Calculated properties

r2SCAN meta-GGA run on BiOF (space group P213) finished: crystallographic density D_x = 8.09 g cm⁻³, decomposition energy ΔE_d (compound minus competing phases) = 87 meV/atom, atomisation energy per atom = 3.86 eV atom⁻¹; vs observed: BiOF (E0_1 type, P4/nmm): density 9.1 g/cm³
HSE06 hybrid DFT run on SrRu2O6 (space group Pnma) finished: theoretical direct band gap = 1.51 eV; vs observed: SrRu2O6 (P-31m): band gap 0.4 eV (single crystal, 10 K, Ru L3 RIXS)
r²SCAN+U+rVV10 run on Fe2O(AsF6)4F (space group Pmc2_1) finished: crystallographic density D_x = 3.57 g cm⁻³, decomposition energy ΔE_d (compound minus competing phases) = 61 meV/atom
r²SCAN (on a learned potential's structures, which DFT didn't relax again where its forces were small, with any size correction from that potential's own relaxations) run on Na4TiO4 (space group P-1), ion: Na, by: vacancy, directions: 1 finished: E_m(V_Na) along the lowest-barrier path = 0.56 eV
r2SCAN meta-GGA run on Ti5Hg (space group Pmmn) finished: crystallographic density D_x = 6.88 g cm⁻³, atomisation energy per atom = 3.99 eV atom⁻¹, density of states at the Fermi level = 0.503 per eV per atom
r²SCAN+rVV10 run on ZnMnCrTe3 (space group R3m) finished: formation energy from the elements = -0.37 eV atom⁻¹
r²SCAN+U run on CuTi2MoO6 (space group P-1) finished: average volume per atom = 12.0 Å³ per atom
r2SCAN meta-GGA run on CuIr2O5 (space group Cmmm) finished: maximum local magnetic moment = 0.44 Bohr magnetons, saturation magnetization = 0.00 T, magnitude of the spin polarisation of the Fermi-level density of states = 0.00 %
r2SCAN meta-GGA run on MgSiO3 (space group P-1) finished: K_0 = 136 GPa; vs observed: MgSiO3 (perovskite, Pnma): bulk modulus 260 GPa (isothermal, approximate value)
r²SCAN+rVV10 run on Hg2OS (space group P-1) finished: theoretical band gap = 0.57 eV
r²SCAN+rVV10 run on Ru2SeS3 (space group R-3) finished: crystallographic density D_x = 6.73 g cm⁻³, decomposition energy ΔE_d (compound minus competing phases) = 45 meV/atom, atomisation energy per atom = 4.87 eV atom⁻¹
r2SCAN meta-GGA run on ScRuMoO6 (space group P-421m) finished: average volume per atom = 11.3 Å³ per atom
rev-vdW-DF2 run on GaSnSe2 (space group P3m1) finished: formation energy from the elements = -0.45 eV atom⁻¹
r²SCAN+rVV10 run on InC2 (space group P21/m) finished: formation energy from the elements = 0.10 eV atom⁻¹
r2SCAN meta-GGA run on SrReO3 (space group Pnma) finished: maximum local magnetic moment = 1.18 Bohr magnetons, saturation magnetization = 0.00 T, min(E_non-FM) − E_FM = -422 meV per magnetic atom
an optimally tuned hybrid run on BeF2 (space group I4_1/a) finished: theoretical band gap = 14.84 eV
r2SCAN meta-GGA run on Ba3B2 (space group I4/mmm) finished: average volume per atom = 40.8 Å³ per atom
r²SCAN+rVV10 run on Sn2GeO6 (space group Pbcn) finished: crystallographic density D_x = 6.91 g cm⁻³, decomposition energy ΔE_d (compound minus competing phases) = 45 meV/atom, atomisation energy per atom = 5.01 eV atom⁻¹
r2SCAN meta-GGA run on NaCoH4 (space group P4/mmm) finished: modulus of elasticity in shear = 31 GPa, Young's modulus E = 78 GPa
r²SCAN+U run on FeAlO3 (space group C2/m) finished: crystallographic density D_x = 4.38 g cm⁻³
r2SCAN meta-GGA run on La2Cr2B3 (space group P6/mmm) finished: average volume per atom = 16.9 Å³ per atom
r2SCAN meta-GGA run on AlPO4 (space group R3m) finished: crystallographic density D_x = 2.00 g cm⁻³, decomposition energy ΔE_d (compound minus competing phases) = 212 meV/atom, atomisation energy per atom = 5.70 eV atom⁻¹; vs observed: AlPO4 (berlinite (trigonal), P3121): density 2.63 g/cm³ (from lattice parameters)
LAK run on Sr4Mg3Zn5P8 (space group P3m1) finished: average volume per atom = 22.0 Å³ per atom
r2SCAN meta-GGA run on Cr3PoTe3 (space group Cm) finished: modulus of elasticity in shear = 28 GPa, Young's modulus E = 70 GPa